DFT (LDA) run on AuInSn (Amm2) (remark: doubtful: it includes the strain energy of another functional's geometry) finished: formation energy = -0.22 eV per atom
PET-OMAD-S (machine-learned potential) run on tetragonal ditantalum silicide (Ta₂Si) (I4/mcm), biaxially strained by +1% in the (001) plane finished: volume = 16.0 Å³ per atom
HSE06@PBE run on SnZrN₂Cl₂, isolated sheet, under an in-plane biaxial strain of +2% finished: ionization potential = 7.86 eV
DFT (PBE) run on monoclinic Fe₃P₂O₁₀ (C2/m), uniaxial strain ∥ [100]: +2% finished: density of states within about 0.4 eV of the Fermi level = 0.317 states/eV per atom, spin polarisation near the Fermi level = -31.71 %, largest spin moment on one atom = 3.895 μB, energy relative to the unstrained cell = 1.099 meV/atom, uniaxial stress, positive in tension = 1.759 GPa
DFT (PBE) run on wurtzite MgO (P63mc), +1% biaxial strain in the (10-10) plane finished: static dielectric constant = 6.1 [experiment: unstrained MgO (Fm-3m): static permittivity 9.65 (298 K, dielectric measurement)]
SevenNet-0 (machine-learned potential) run on cubic AlTiY₂O₆ (Fm-3m) finished: formation energy = -3.07 eV per atom
GLLB-SC run on B-Ta2O5 (C2/c), +2.4% biaxial strain in the (001) plane, other dimensions held finished: theoretical band gap = 5.31 eV [experiment: unstrained Ta2O5 (Amm2): band gap 4.0 eV (powder, diffuse reflectance)]
DFT (PBE) run on trigonal LuYLa₂O₆ (P3m1) finished: volume = 15.2 Å³ per atom
PBE+U run on orthorhombic Fe₂YDyO₆ (Pmc2₁) finished: volume = 11.5 Å³ per atom
DFT (PBE) run on orthorhombic CoNiB₂ (Pmn2₁) finished: formation energy = -0.32 eV per atom
rSCAN run on AlPd₄RuI₂, isolated sheet, under an in-plane biaxial strain of +3% finished: work function = 5.03 eV
DFT (LDA) run on orthorhombic AlIn₂Sb₃ (C222) finished: formation energy = -0.11 eV per atom
DFT (r2SCAN) run on orthorhombic VTaTi₂Si₄ (Pmmm), uniaxially strained by +1.5% along [010], zero transverse strain finished: density of states within about 0.2 eV of the Fermi level = 0.480 states/eV per atom, energy relative to the unstrained cell = 1.649 meV/atom, uniaxial stress, positive in tension = 2.665 GPa
revPBE run on orthorhombic Zn₂SSe (Pmn2₁) (remark: without LO-TO splitting) finished: highest zone-center phonon frequency = 290 cm⁻¹
rev-vdW-DF2 run on Ge4STe3 (Pm), +1.5% biaxial strain in the (010) plane finished: volume = 26.9 Å³ per atom
DFT (r2SCAN) run on orthorhombic titanium monosilicide (TiSi) (Cmmm), uniaxially strained by -2.4% along [001], zero transverse strain finished: density of states within about 0.2 eV of the Fermi level = 0.545 states/eV per atom
mBJ run on monoclinic SnGe₄Si₇ (Cm), uniaxially strained by +2.25% along [010], zero transverse strain finished: theoretical band gap = 0.87 eV
vdW-DF-cx run on monoclinic silver plumbite (Ag₂PbO₂) (C2/c), biaxially strained by +3% in the (001) plane finished: mean electron effective mass = 0.45 electron masses
HSEsol run on rhombohedral GaBP₂ (R3m), biaxially strained by -3% in the (0001) plane finished: theoretical band gap = 0.55 eV
DFT (PBEsol) run on orthorhombic TiHfGe₂ (Cmmm), uniaxial strain ∥ [010]: +1.5% finished: density of states within about 0.2 eV of the Fermi level = 0.514 states/eV per atom
PET-OMat-S (machine-learned potential) run on cubic potassium trifluorostannate(II) (KSnF₃) (Pm-3m) (remark: without LO-TO splitting) finished: highest zone-center phonon frequency = 123 cm⁻¹
rev-vdW-DF2 run on WMo3Te8 (Imm2), +1.2% uniaxial strain along [010] (remark: doubtful) finished: hole mass (harmonic mean over directions) = 0.680 m_e
DFT (PBEsol) run on trigonal Sn₇Ge₂Si₇ (P3m1), pressurized to 1 GPa finished: volume = 25.7 Å³ per atom
DFT (PBEsol) run on YLaSi2O7 (C2) finished: mean electron effective mass = 0.57 electron masses
DFT (PBEsol) run on rhombohedral Ru₆TaN₇ (R-3) finished: volume = 9.9 Å³ per atom
DFT (PBE) run on hexagonal WZrN₂ (P-6m2) finished: formation energy = -0.76 eV per atom
DFT (PBEsol) run on InBi (Pmmn), -2% biaxial strain in the (001) plane finished: longest distance from In to its first shell of neighbours = 3.451 Å, strain normal to the (001) plane = 2.379 %
DFT (PBEsol) run on zinc-blende CdTe (F-43m), +1.5% biaxial strain in the (001) plane, other dimensions held finished: energy relative to the unstrained cell = 4.141 meV/atom, mean in-plane stress, positive in tension = 1.247 GPa
DFT (PBEsol) run on high quartz (silica), +1.5% biaxial strain parallel to (10-10), zero out-of-plane strain finished: mean electron effective mass = 0.52 electron masses [experiment: SiO2 (amorphous): electron mass 0.5 m_e (film, tunnelling effective mass, thermally grown thin oxide, Fowler-Nordheim tunnelling)]
DFT (PBE) run on monoclinic WHf₃Si₂ (C2) finished: density of states within about 0.4 eV of the Fermi level = 0.558 states/eV per atom
PET-OMAD-S (machine-learned potential) run on monoclinic GaAgSSe (Pc), P1 configuration, 50% heteroatomic pairs finished: transverse speed of sound in a polycrystal = 1.831 km/s, elastic Debye temperature = 217.4 K
PBE+U run on Cu2InAlO4 (C2/m) finished: mean electron effective mass = 0.42 electron masses